First-principles data

According to DFT (r2SCAN), GaAlN2 [R-3m] has a volume of 8.8 Å³ per atom. At the DFT (r2SCAN) level, monoclinic BeZnPbTe3 [Cc] shows a volume of 30.3 Å³ per atom. According to DFT (r2SCAN), powellite (calcium molybdenum oxide) (+2% (110) biaxial strain) has a computed smallest direct gap of 3.772 eV. Measurements on unstrained CaMoO4 (tetragonal scheelite, I41/a) find a band gap of 3.79 eV (powder, UV-vis diffuse reflectance). According to DFT (PBEsol), tetragonal HfTiWPd [P4mm] has a lowest optical phonon at the zone centre (negative if imaginary) of 115.7 cm⁻¹, a resistivity from phonons at 300 K (in the basal plane) of 15.91 μΩ cm, a resistivity from phonons at 300 K (along c) of 25.02 μΩ cm, an electron-phonon coupling constant λ of 0.369 and an electrons' mean free path at 300 K of 7.048 nm. According to EAM (force field), α-Ti [P63/mmc] (+1.2% biaxial strain in the (10-10) plane) has an energy relative to the unstrained cell of 2.753 meV/atom and a mean in-plane stress, positive in tension of 2.046 GPa. According to hybrid DFT (HSE06), rhombohedral Ca2Pd3Ag [R-3m] has a computed band gap of 0.00 eV. At the MACE-MPA-0 (machine-learned potential) level, monoclinic La4PdPtSi6 [C2] shows a volume of 21.8 Å³ per atom. According to DFT (r2SCAN), open-framework Si (Si24) [Cmcm] (-1.6% uniaxial strain along [010]) (remark: without LO-TO splitting) has a highest zone-center phonon of 548 cm⁻¹. As measured, unstrained Si (diamond cubic, Fd-3m) has a highest zone-centre phonon of 520.4 cm⁻¹ (Raman spectroscopy).